formula	symmetry	measured	theory	bulk modulus B_0 [GPa]
TiOCl	Pmmn	bulk modulus 31 GPa (orthorhombic layered oxyhalide, ambient-pressure phase, 300 K, synchrotron x-ray powder diffraction)	optB86b-vdW	41
AlSrLiF6	P-31c	-	r²SCAN+D3	68